{"formula": "massicot (plumbous oxide)", "case": "2D slab, 2 layers", "xc": "HSEsol", "computed min. direct gap [eV]": 3.504, "expt.": "bulk PbO (P4/nmm): smallest direct gap = 2.84 eV (300 K, optical absorption)"}
{"formula": "Bi3SbSe6", "case": "sheet", "xc": "HSE06", "remark": "doubtful", "CBM depth below vacuum [eV]": 4.89}
{"formula": "rhombohedral tungsten(IV) sulfide", "case": "2D slab, 2 layers", "xc": "vdW-DF-cx", "remark": "doubtful", "valence band maximum below the vacuum level [eV]": 5.42, "expt.": "WS2 (R3m): ionisation energy = 5.74 eV (film, 1 layer)"}
{"formula": "CoNiO4", "sg": "P2/m, monoclinic", "xc": "HSE06", "maximum atom-resolved spin moment [μ_B]": 1.048}
{"formula": "In3NP2", "sg": "P3m1", "case": "(11-20) surface, 3.9 Å film", "xc": "r2SCAN", "CBM depth below vacuum [eV]": 3.73}
{"formula": "CdHgZn2S4", "sg": "Cm, monoclinic", "xc": "PET-MAD-S 1.6 (machine-learned potential)", "formation enthalpy [eV per atom]": -0.74}
{"formula": "indium metal", "sg": "Im-3m, cubic", "case": "(001) surface, 9.3 Å film", "xc": "r2SCAN+D4", "surface energy σ [J/m²]": 0.49, "expt.": "In (I4/mmm): mean surface energy = 0.674 J/m² (high temperature, near melting point)"}
{"formula": "Sc3InAlN5", "sg": "Imm2, orthorhombic", "case": "neutral vacancy on the scandium sublattice (V_Sc) (site 1 of 3), 30-atom cell, from the pure elements", "xc": "PBEsol", "remark": "doubtful: it includes the strain energy of another functional's geometry", "formation energy E_f [eV]": 9.02}
{"formula": "ordered InTe0.5Se0.5", "sg": "C2/m, monoclinic", "xc": "HSE06@PBE", "computed VBM–CBM gap [eV]": 1.09}
{"formula": "PdAu2", "sg": "Cmcm, orthorhombic", "case": "(001) surface, 4.1 Å film", "xc": "LDA", "work function Φ [eV]": 5.65}
{"formula": "In2Al2As3Sb", "sg": "R3m, rhombohedral", "case": "neutral indium on the antimony site (In_Sb), 32-atom cell", "xc": "PBEsol", "remark": "doubtful", "total magnetization of the cell [μ_B]": 0.160, "maximum atom-resolved spin moment [μ_B]": 0.012}
{"formula": "MgCr2Se4", "sg": "Fd-3m, cubic", "xc": "LAK", "maximum atom-resolved spin moment [μ_B]": 3.183}
{"formula": "calcite-type InBO3", "sg": "R-3c", "case": "neutral In vacancy, 40-atom cell", "xc": "vdW-DF", "total magnetization of the cell [μ_B]": 3, "maximum atom-resolved spin moment [μ_B]": 0.292}
{"formula": "MgCdZn2S4", "sg": "R3m", "case": "Ga substituting for Zn (site 2 of 2), 1 in 8", "xc": "optB88-vdW", "remark": "doubtful", "ΔE_sub [eV]": 1.27}
{"formula": "Ag3Pt", "sg": "Pm-3m, cubic", "case": "(111) surface, 4.6 Å film", "xc": "LDA", "surface energy σ [J/m²]": 1.56}
{"formula": "NiCu6", "case": "(001)-oriented film, about 8 Å thick ({311} on the underlying cubic axes), with Ag for the outermost Cu", "xc": "optB86b-vdW", "work function Φ [eV]": 4.60}
{"formula": "MnFe2CoNi2", "sg": "P2/m, monoclinic", "case": "(001) surface, 18.3 Å film", "xc": "PET-OMat-S (machine-learned potential)", "surface energy σ [J/m²]": 1.89}
{"formula": "Mg2TiSnO6", "sg": "R3, rhombohedral", "xc": "MACE-MPA-0 (machine-learned potential)", "isotropic shear modulus μ (Hill approximation) [GPa]": 75.29, "Young's modulus (Voigt–Reuss–Hill average) [GPa]": 194.1, "highest phonon frequency at q = 0 for the cell used in the calculation [cm^-1]": 661.1, "mixing energy relative to MgSnO3 and MgTiO3 in the R-3 structure [meV per atom]": 33.43, "Poisson's ratio νH in the Hill approximation": 0.289, "longitudinal sound speed in the polycrystalline material [km s⁻¹]": 7.420}
{"formula": "ordered Si0.5Ge0.5", "sg": "C2/c, monoclinic", "case": "neutral vacancy on the germanium sublattice (V_Ge), 32-atom cell", "xc": "r2SCAN", "average outward movement of the atoms coordinating the defect site [Å]": -0.384, "largest host-atom relaxation distance [Å]": 1.175}
{"formula": "lutetium orthoarsenate", "sg": "I4_1/amd, tetragonal", "case": "neutral vacancy on the lutetium sublattice (V_Lu), 48-atom cell, from the pure elements", "xc": "PET-OMat-S (machine-learned potential)", "formation energy E_f [eV]": 15.86}
{"formula": "orthorhombic lanthanum scandium oxide", "sg": "Pnma, orthorhombic", "xc": "HSE06+D3(BJ)-ATM", "computed widest band gap in the vicinity of the Fermi level [eV]": 5.894, "computed gap between the highest occupied and lowest unoccupied levels [eV]": 5.894, "expt.": "band gap = 6.0 eV (onset of optical conductivity)"}
{"formula": "ZrSiC2", "sg": "R3m, rhombohedral", "case": "(11-20) surface, 6.6 Å film", "xc": "PBE", "mean nearest-neighbour distance [Å]": 1.934, "vertical distance between the film's topmost and bottommost nuclei [Å]": 5.343, "separation of the closest pair of atoms [Å]": 1.829}
{"formula": "Ag3Cu3Sn2", "sg": "Pm", "xc": "LDA", "electronic density of states near the Fermi level (within about 0.4 eV) [states/eV per atom]": 0.260}
{"formula": "marcasite-type ruthenium diphosphide", "sg": "Pnnm, orthorhombic", "case": "(100) surface, 10.2 Å film", "xc": "PBE+D2", "remark": "doubtful: it includes the strain energy of another functional's geometry", "surface energy σ [J/m²]": 2.89}
{"formula": "In3GaTeSe3", "sg": "Cm", "case": "sheet, 2 layers", "xc": "PBEsol+D3(BJ)", "remark": "doubtful", "valence band maximum below the vacuum level [eV]": 5.65}
{"formula": "Hf5N5O2", "sg": "C2/m", "xc": "PBE", "length of lattice vector a [Å]": 10.44, "unit cell dimension b [Å]": 3.078, "lattice constant c [Å]": 9.149}
{"formula": "FeNiB2", "sg": "Pmc2_1, orthorhombic", "case": "(010) surface, 3.9 Å film", "xc": "PBE", "remark": "doubtful: it includes the strain energy of another functional's geometry", "surface energy σ [J/m²]": 2.65}
{"formula": "NaCl-type hafnium(IV) carbide", "case": "neutral vacancy on the carbon sublattice (V_C), 32-atom cell", "xc": "LDA", "average outward movement of the atoms coordinating the defect site [Å]": 0.073, "largest host-atom relaxation distance [Å]": 0.073}
{"formula": "Fe4Ni", "sg": "I4/m, tetragonal", "case": "(110) surface, 8.9 Å film", "xc": "PBEsol", "magnetic moment [Bohr magnetons per atom]": 2.29}
{"formula": "alpha-dititanium trioxide", "case": "(0001) surface, 7.0 Å film", "xc": "MACE-MPA-0 (machine-learned potential)", "surface energy σ [J/m²]": 1.18}
{"formula": "InBi", "sg": "F-43m", "xc": "WC", "remark": "doubtful", "electronic density of states near the Fermi level (within about 0.2 eV) [states/eV per atom]": 0.089}
{"formula": "Ga3TeSe2", "sg": "Cm, monoclinic", "xc": "PBE+D3(BJ)", "formation enthalpy [eV per atom]": -0.47}